MgZrCo (No. 63), neutral antisite magnesium on the cobalt sublattice, 36 atoms/cell by PBEsol -> near-Fermi-level density of states (DOS, window half-width ≈ 0.4 eV) 0.740 states/eV per atom
Ni8Sb (No. 139), neutral nickel vacancy (next to 10 Ni and 2 Sb), 27 atoms/cell by PBEsol -> near-Fermi-level density of states (DOS, window half-width ≈ 0.4 eV) 1.520 states/eV per atom, spin polarization around the Fermi energy -21.92 %, M_tot per cell 4.811 μ_B, highest spin moment of any atom 0.319 μ_B
In2GaP2As (No. 164), neutral antisite indium on the phosphorus sublattice, 24 atoms/cell by mBEEF -> near-Fermi-level density of states (DOS, window half-width ≈ 0.4 eV) 0.347 states/eV per atom
Fe6Si (No. 166), iron-site ruthenium (next to 8 Fe), substituted fraction x = 1/24 by r²SCAN+rVV10 -> near-Fermi-level density of states (DOS, window half-width ≈ 0.4 eV) 0.589 states/eV per atom, spin polarization around the Fermi energy -35.15 %, M_tot per cell 58.4 μ_B, highest spin moment of any atom 2.752 μ_B
Nb3CrAl2C2 (No. 156), aluminum-site indium (15-fold site), substituted fraction x = 1/8 by r²SCAN+SOC -> near-Fermi-level density of states (DOS, window half-width ≈ 0.4 eV) 0.467 states/eV per atom
L12 Pt3Al, platinum-site manganese, substituted fraction x = 1/24 by r2SCAN -> near-Fermi-level density of states (DOS, window half-width ≈ 0.4 eV) 0.515 states/eV per atom, spin polarization around the Fermi energy 9.94 %, M_tot per cell 4.46 μ_B, highest spin moment of any atom 3.999 μ_B
LaMnGe (No. 129) by BEEF-vdW -> near-Fermi-level density of states (DOS, window half-width ≈ 0.4 eV) 0.897 states/eV per atom, spin polarization around the Fermi energy -44.67 %, highest spin moment of any atom 2.046 μ_B; vs experiment: ordered moment = 2.41 μB (for Mn, 280 K, neutron powder diffraction)
Nb3Te4 (No. 176), niobium-site calcium, substituted fraction x = 1/12 by PBEsol -> near-Fermi-level density of states (DOS, window half-width ≈ 0.4 eV) 0.443 states/eV per atom
NbTi3O8 (Pmm2), neutral Ti interstitial, 24-atom cell by HSEsol -> near-Fermi-level density of states (DOS, window half-width ≈ 0.4 eV) 0.343 states/eV per atom
ScV2Ga4 (No. 139) by r2SCAN -> near-Fermi-level density of states (DOS, window half-width ≈ 0.4 eV) 0.505 states/eV per atom
Li2UN2 (P-3m1) by HSE06 -> near-Fermi-level density of states (DOS, window half-width ≈ 0.4 eV) 0.007 states/eV per atom, highest spin moment of any atom 1.613 μ_B
TaNb2WCo8 (P3m1), neutral Nb vacancy (next to 12 Co, 1 Nb and 3 Ta), 36-atom cell by PBEsol -> near-Fermi-level density of states (DOS, window half-width ≈ 0.4 eV) 1.421 states/eV per atom, spin polarization around the Fermi energy -7.04 %, M_tot per cell 10.45 μ_B, highest spin moment of any atom 0.679 μ_B
HfZr2N3 (P-6m2), neutral Zr-on-Hf antisite, 48-atom cell by mBEEF -> near-Fermi-level density of states (DOS, window half-width ≈ 0.4 eV) 0.239 states/eV per atom
RhPt6Au (No. 123), neutral platinum vacancy (next to 8 Pt and 4 Rh), 32 atoms/cell by r2SCAN -> near-Fermi-level density of states (DOS, window half-width ≈ 0.4 eV) 1.346 states/eV per atom
Pt4Ni3Ga (No. 12), neutral gallium vacancy, 32 atoms/cell by HSE06 -> near-Fermi-level density of states (DOS, window half-width ≈ 0.4 eV) 0.268 states/eV per atom, spin polarization around the Fermi energy -22.10 %, M_tot per cell 18.62 μ_B, highest spin moment of any atom 1.373 μ_B
famatinite Cu3SbS4 by LDA -> near-Fermi-level density of states (DOS, window half-width ≈ 0.4 eV) 0.263 states/eV per atom